Simulation summary

C14 HfFe2 in #194 (10 GPa) was studied in PBE, where its (V − V_0)/V_0 equals -5.492 %.
Within rigid-ion Morse (force field), cubic BaSrZrSnO6 in #216 (-0.8% biaxial strain parallel to (001)) is found to have an average volume per atom of 14 Å3/atom.
orthorhombic GdAgTi2O6 in #26 was studied in PBE+U, where its average volume per atom equals 12 Å3/atom.
orthorhombic Sc3InN4 in #65 (+1% axial strain in the [001] direction) was studied in HSEsol, where its calculated minimum direct energy gap equals 1.777 eV.
tetragonal HZO (HfZrO4) in #115 (uniaxially strained by +3% along [110], zero transverse strain) was studied in PBEsol, where its calculated band gap equals 3.9 eV.
Within HSE06, rhombohedral V2Te3 in #148 (+2% biaxial strain parallel to (0001)) is found to have a calculated band gap of 0.0 eV.
InTl2GaSe4 in P2/m was studied in PBEsol, where its average nearest-neighbor distance at the 6-coordinate In site equals 2.754 Å.
Within PET-OMat-S (machine-learned potential), tetragonal Mg2PbSn2S5 in #139 (+2% biaxial strain parallel to (001)) is found to have an energy relative to the unstrained structure of 6.948 meV atom⁻¹ and a direction-averaged in-plane stress σ_ip (positive for tension) of 2.289 GPa.
GeSnO4 in Cmmm was studied in AM05, where its calculated band gap equals 0.3 eV.
orthorhombic TiNbRu4NiAl3 in #38 was studied in LDA (VWN), where its calculated band gap equals 0.0 eV.
Within PBE, Ta3NbO10 in Pm (+2.4% biaxial strain in the (001) plane) (remark: doubtful) is found to have a conduction-band effective mass of 0.71 mₑ.
Within PBE, BaCuAlH6 in F-43m is found to have a formation energy of -0.1 eV per atom.
As measured, AlCu (C2/m) has a volume of 14.03 Å³/atom (diffraction). η2-AlCu was studied in PET-MAD-S 1.6 (machine-learned potential), where its average volume per atom equals 14 Å3/atom.
In experiments on CdTe (F-43m), the volume is 34.01 Å³/atom (diffraction). Within r2SCAN, wurtzite cadmium telluride in #186 (initial structure: wurtzite) is found to have an average volume per atom of 35 Å3/atom.
LuScTa2O8 in P2 was studied in PBEsol, where its average volume per atom equals 12 Å3/atom.
HgZn2SeTe2 in P3m1 (-2.4% biaxial strain in the (0001) plane) was studied in PBEsol, where its energy relative to the unstrained structure equals 9.475 meV atom⁻¹ and its direction-averaged in-plane stress σ_ip (positive for tension) equals -2.228 GPa.
Ga2NP in P3m1 was studied in r2SCAN, where its a equals 3.514 Å, its cell parameter along the c axis equals 5.835 Å, its calculated density equals 4.908 g cm⁻³, its mean nearest-neighbor separation equals 2.067 Å, its shortest bond length from N to its first coordination sphere equals 1.957 Å and its longest N–neighbour distance in the first coordination sphere equals 2.102 Å.
In the lab, unstrained NiCl2 (R-3m) shows a = 3.47 Å and a density of 3.56 g/cm³. CdCl2-type nickel(II) chloride in #166 (+2% biaxial strain parallel to (0001)) was studied in r²SCAN+rVV10, where its a equals 3.513 Å, its cell parameter along the c axis equals 16.87 Å, its calculated density equals 3.579 g cm⁻³, its mean nearest-neighbor separation equals 2.406 Å, its shortest bond length from Ni to its first coordination sphere equals 2.406 Å and its longest Ni–neighbour distance in the first coordination sphere equals 2.406 Å.
cubic lithium selenide (Li2Se) in #225 was studied in LDA, where its Hill shear modulus equals 29.29 GPa, its Hill-averaged Young's modulus equals 70.16 GPa, its elastic stiffness coefficient c11 equals 73.67 GPa, its elastic stiffness coefficient c12 equals 21.20 GPa and its elastic stiffness coefficient c44 equals 31.52 GPa.
Within revPBE, monoclinic CsH2SbO4 in #4 (-1.5% biaxial strain parallel to (001)) (remark: doubtful) is found to have a hole effective mass (harmonic mean over directions) of 8.751 mₑ.
Within r2SCAN, Pd4GeSi in P-6 (-2.25% biaxial strain in the (0001) plane) is found to have a lattice strain perpendicular to the (0001) planes of 3.604 %.
orthorhombic CdZn2O3 in #44 (-0.75% biaxial strain parallel to (001)) was studied in r2SCAN, where its calculated band gap equals 0.5 eV.
trigonal Ge2SiC in #156 (4 GPa) was studied in r2SCAN, where its (V − V_0)/V_0 equals -4.131 %.
monoclinic MgZn3Sn2Si2N8 in #5 (+2.4% axial strain in the [100] direction) was studied in HSE06@PBE, where its calculated minimum direct energy gap equals 2.654 eV.